Simulation summary

compound, symmetry, method, remark, ω_max(Γ) [cm⁻¹], lab value
K2SiH6, P63mc, r2SCAN, without LO-TO splitting, 1819, "K2SiH6 (Fm-3m): highest zone-centre phonon 1739 cm⁻¹ (powder, Raman)"
pyrargyrite (Ag3SbS3), -, r2SCAN, without LO-TO splitting, 335, "highest zone-centre phonon 322 cm⁻¹ (powder, 77 K, infrared absorption)"